First-principles data

[r2SCAN] tetragonal NbV₄B₄ (I4/m, #87): D(E) averaged from about 0.2 eV below to about 0.2 eV above EF = 0.470 states/eV per atom
[GFN1-xTB (tight binding)] skippenite (Bi₂Se₂Te), shear strain of +3.6% between the [11̄00] and [112̄0] directions: lowest zone-center optical phonon frequency (negative if imaginary) = 46.07 cm-1
[WC] MgZnHgO3 (P2/m): atomic volume = 11.9 Å^3/atom
[r2SCAN] chalcopyrite ZnSiAs2 (I-42d), at 1.5 GPa: lowest zone-center optical phonon frequency (negative if imaginary) = 79.67 cm-1, mean clamped-ion dielectric constant = 10.86, long-wavelength refractive index n∞ averaged over polarisation directions = 3.296; vs experiment: ZnSiAs2 (I-42d) at ambient pressure: electronic permittivity = 10.308 (in the basal plane), refractive index = 3.1 (experimental value quoted from a compilation)
[TASK] tetragonal Pd₃Pt₄Si (I4/mmm, #139): D(E) averaged from about 0.2 eV below to about 0.2 eV above EF = 0.927 states/eV per atom
[PBEsol] La2AlSi (Amm2): lowest zone-center optical phonon frequency (negative if imaginary) = 89.13 cm-1, electron-phonon mass enhancement parameter λ = 0.577, mean free path le of conduction electrons at 300 K = 2.621 nm
[r2SCAN] orthorhombic MgB₂C₂ (Pnnm, #58): theoretical band gap Eg = 1.60 eV
[r2SCAN+SOC] monoclinic SnThNa₂S₄ (P2/m, #10): harmonic mean of the directional hole effective masses = 0.765 m0